Simulation summary

r2SCAN+D3(BJ)-ATM predicts that BaZnF4 (barium zinc fluoride) (No. 36) has a mean atomic volume of 14.7 Å^3/atom. When BaZnF4 (Cmc21) is measured, the volume is 14.81 Å³/atom (100 K, diffraction).

optB88-vdW predicts that Ni2InBi (No. 31) has a mean atomic volume of 18.1 Å^3/atom.

LDA gives Pb3SSeTe (No. 156) a mean atomic volume of 28.0 Å^3/atom.

SevenNet-l3i5+D3(BJ) (machine-learned potential) predicts that Zr2N2ClBr (No. 160) has a mean atomic volume of 18.0 Å^3/atom.

MACE-MPA-0+D3(BJ) (machine-learned potential) predicts that BiSbSe3 (R3m) has a mean atomic volume of 27.3 Å^3/atom.

PBEsol predicts that ordered Na0.5Li2.5Sb (No. 156) has a mean atomic volume of 21.0 Å^3/atom.

r²SCAN predicts that TaNbW2S5O3 (Cm) has a mean atomic volume of 16.2 Å^3/atom.

BLYP+D3 gives ordered Cd0.5Zn0.5O (No. 65) a mean atomic volume of 15.2 Å^3/atom.

PET-OMat-S (machine-learned potential) predicts that TiSn3S4TeSe3 (No. 160) has a mean atomic volume of 26.1 Å^3/atom.

PBEsol predicts that Sr2AlNbO6 (strontium aluminum niobate) (No. 123) has a mean atomic volume of 12.0 Å^3/atom.

PET-OMat-S+D3(BJ) (machine-learned potential) gives Hf3S4Se2 (C2/m) a mean atomic volume of 22.5 Å^3/atom.

SevenNet-0 (machine-learned potential) predicts that Cs2TiPCl (No. 187) has a mean atomic volume of 37.6 Å^3/atom.

PBE+D3(BJ) predicts that MoTe4Br (No. 2) has a mean atomic volume of 28.8 Å^3/atom.

PET-MAD-S 1.6 (machine-learned potential) predicts that InGaAlAs3 (No. 44) has a mean atomic volume of 24.6 Å^3/atom.

PBEsol gives Sn2Si7Ge (Cm) a mean atomic volume of 22.8 Å^3/atom.

PET-MAD-S 1.6 (machine-learned potential) gives Si4GeC (No. 6) a mean atomic volume of 16.5 Å^3/atom.